Computed values

When Cu substituting for Ir in Ir2ZnAl (P4/mmm) (1 in 16) is calculated with DFT-PBEsol, the lattice constant a is 2.981 Å, the lattice constant c is 5.992 Å, the mean distance from the doped site to its 8 nearest neighbours is 2.589 Å and the change in volume per atom is -0.203 %.
When a germanium-for-silicon substitution (Ge$_{Si}$) (next to 6 Fe, 1 Mn and 6 Si) in MnFe$_{3}$Si$_{4}$ (R3) (1-in-16 replacement) is calculated with DFT-r2SCAN, the density of states within about 0.4 eV of the Fermi level is 0.514 states/eV per atom, the spin polarisation near the Fermi level is -53.90 %, the net spin moment of the cell is 21.02 μB and the largest spin moment on one atom is 2.413 μB.
When a neutral Co vacancy in MgZrCo (Cmcm) (36-atom cell) is calculated with HSE12s, the density of states within about 0.4 eV of the Fermi level is 0.463 states/eV per atom.
We ran DFT-HSE06 on a neutral Nb vacancy (site 1 of 2) in Nb3V2N5 (P-6m2) (40-atom cell) and found that its density of states within about 0.4 eV of the Fermi level is 0.141 states/eV per atom.
We ran DFT-HSE06 on Zr$_{4}$AuIn$_{3}$ (P4/mmm) and found that its density of states within about 0.4 eV of the Fermi level is 0.505 states/eV per atom.
We ran DFT-r2SCAN on the (110) surface of Y2PdAg (P4/mmm) (5.0 Å film) and found that its work function is 3.03 eV.
We ran HSE12s on a (11-20) slab of BaZn$_{2}$Sb$_{2}$ (P-3m1) (slab thickness = 9.1 Å) and found that its calculated band gap is 1.17 eV.
When MgIn$_{2}$Ru$_{3}$Co$_{6}$C$_{3}$ (C2/m) is calculated with PET-OMat-S (machine-learned potential), the shear modulus (Hill average) is 112.3 GPa, the Young's modulus (Hill average) is 283.8 GPa, the highest zone-centre vibration of the computed cell is 741.6 cm⁻¹, the energy of mixing from MgRuCo2C and InRuCo2C in the P4/mmm structure is -5.825 meV/atom, the Poisson's ratio (Hill average) is 0.264 and the longitudinal speed of sound in a polycrystal is 6.332 km/s.
We ran TASK on a (100) slab of InAl$_{2}$NP$_{2}$ (I-4m2) (slab thickness = 7.5 Å) and found that its electron affinity is 3.28 eV.
When BaAuIn3 (I4mm) is calculated with v2-sregTM, the calculated band gap is 0.00 eV.
We ran DFT-PBEsol on AgSbSe (Pnma) and found that its shear modulus (Hill average) is 11.42 GPa, its Young's modulus (Hill average) is 31.59 GPa, its Poisson's ratio (Hill average) is 0.383, its longitudinal speed of sound in a polycrystal is 3.165 km/s, its transverse speed of sound in a polycrystal is 1.380 km/s and its elastic Debye temperature is 151.9 K.
When a (110) slab of TiAg$_{2}$Al (P4/mmm) (slab thickness = 8.4 Å) is calculated with DFT-r2SCAN, the surface energy is 1.31 J/m².
When a (11-20) slab of GaB$_{3}$N$_{3}$P (P3m1) (slab thickness = 4.3 Å) is calculated with HSE12s, the electron affinity is 4.17 eV.
When V$_{2}$GaC (P6$_{3}$/mmc) is calculated with DFT-r2SCAN, the lattice constant a is 2.919 Å and the lattice constant c is 12.77 Å. Experimentally, V2GaC (P63/mmc) has a = 2.937, c = 12.875 Å (295 K, powder XRD).
We ran DFT-r2SCAN on a (100) slab of KNa$_{2}$VSe$_{4}$ (thickness: approx. 11 Å, indexing: ordered cell, substitution: S for outermost Se) and found that its calculated smallest direct gap is 1.371 eV.
We ran GAM on a neutral Cu vacancy in CaScCuS2Te (Cmcm) (36-atom cell, from the pure elements) (remark: doubtful: it includes the strain energy of another functional's geometry) and found that its formation energy is -0.37 eV.
We ran DFT-HSE06 on a bromine-for-selenium substitution (Br$_{Se}$) in ZnAlAsSe (R3m) (1-in-7 replacement) and found that its calculated widest gap near the Fermi level is 2.307 eV and its calculated gap between filled and empty levels is 0.000 eV.
When Au substituting for Cu in Nb5Cu4Si4 (I4/m) (12.5% Au) is calculated with DFT-r2SCAN, the lattice constant a is 10.24 Å, the lattice constant c is 3.615 Å, the mean distance from the doped site to its 12 nearest neighbours is 2.721 Å and the change in volume per atom is 1.839 %.
We ran optB88-vdW on a neutral missing indium atom (v$_{In}$) in YSc$_{2}$InN (P4/mmm) (supercell of 30 atoms) and found that its density of states within about 0.4 eV of the Fermi level is 0.678 states/eV per atom.
When a lead-for-germanium substitution (Pb$_{Ge}$) (site 2 of 2) in Ag$_{4}$CdGe$_{2}$S$_{7}$ (Cc) (1-in-4 replacement) is calculated with DFT-PBEsol, the substitution energy is 1.02 eV.
When the (001) surface of ScBiO3 (P21/c) (3.8 Å film) is calculated with DFT-HSE06, the ionization energy is 6.67 eV.
We ran DFT (LDA) on BaCaSb (P4/nmm) and found that its density of states within about 0.2 eV of the Fermi level is 1.692 states/eV per atom.
When a neutral missing hydrogen atom (v$_{H}$) in Ca$_{2}$AsH (Cmcm) (relative to the pure elements, supercell of 32 atoms) is calculated with r²SCAN+D3(BJ), the formation energy is 1.40 eV.
When a (11-20) slab of NaO (P6$_{3}$/mmc) (slab thickness = 5.5 Å) is calculated with DFT-HSE06, the electron affinity is 1.23 eV.